First-principles data

formula; space group; case; functional; remark; theoretical energy band gap [eV]; measured
SrBeO2; I-42d; -; hybrid DFT (HSE06); -; 6.4; -
Cu₂S; P6₁22; NSP calculation; r2SCAN+rVV10; -; 0.0; Cu2S (chalcocite, P21/c): band gap = 1.2 eV (direct)
AlFeSr₂O₅; Ima2; -; r2SCAN+U; -; 2.3; -
PtRh₂La₃; P2₁/m; -; DFT (r2SCAN); -; 0.0; -
Y₃BaK₃Te₇; P3m1; -; DFT (r2SCAN); -; 0.7; -
Al₂Ni₂O₅; Pmma; -; r2SCAN+U; -; 3.4; -
SnPbTe₂; R-3m; -; HSE06 with spin-orbit coupling; -; 0.1; -
ordered Hg₀.₅Zn₀.₅I; I-4m2; -; hybrid DFT (HSE06); -; 3.0; -
WZn₃O₆; Pna2₁; -; DFT (r2SCAN); -; 2.7; -
Ir₄O; Pm-3m; -; DFT (r2SCAN); -; 0.0; -
GaIn₂AuO₅; P6₃/mmc; -; DFT (r2SCAN); -; 0.2; -
NbCu₂BaN₃; P2₁/m; NSP calculation; DFT (r2SCAN); -; 0.0; -
RuFeNiMgO₆; R3; -; hybrid DFT (HSE06); -; 2.2; -
CrPbO₄; I4₁/amd; -; r2SCAN+rVV10; -; 1.9; CrPbO4 (monazite, monoclinic P21/n, P21/c): band gap = 2.3 eV (optical absorption)
MoSnAu₂S₆; P1; -; r2SCAN+rVV10; -; 0.8; -
VO₂F; P1; -; hybrid DFT (HSE06); -; 3.4; -
Al₅Co₂Cu₆Se₁₂; P-4m2; -; DFT (PBEsol); -; 0.0; -
CoMnAsF; P4mm; -; r2SCAN+rVV10; -; 0.0; -
VTi₂; P-3m1; -; r2SCAN+D4; -; 0.0; -
AuCu₂V; Pbcm; -; DFT (r2SCAN); -; 0.0; -
CuThSbSe; P2₁/c; -; hybrid DFT (HSE06); -; 0.0; -
TeSO; P1; -; r2SCAN+rVV10; -; 0.0; -
BaNi2O2; I41/amd; -; hybrid DFT (HSE06); -; 1.9; -
BaNdAgTe3; Cmcm; -; r2SCAN+rVV10; 4f levels left out; 1.0; -
TaPtCu; Ama2; -; DFT (r2SCAN); -; 0.0; -
(NO2)2Zr4(NO3)(PO4)2(OH)F10; P1; -; hybrid DFT (HSE06); -; 4.2; -
ordered Be₂GaGe₁.₅Si₀.₅N₅; C2; -; r2SCANh; -; 3.4; -
SiTe2; Ibam; -; hybrid DFT (HSE06); -; 0.4; -
PtNiSi₂; P2₁/m; -; DFT (r2SCAN); -; 0.0; -
Sc2AlN3; Cmc21; -; DFT (r2SCAN); -; 0.4; -
Cu₅OsTi₁₆Te₂; P1; -; HSE06+D3; -; 0.0; -
Gd₃O₄; P-31m; -; DFT (r2SCAN); -; 0.9; -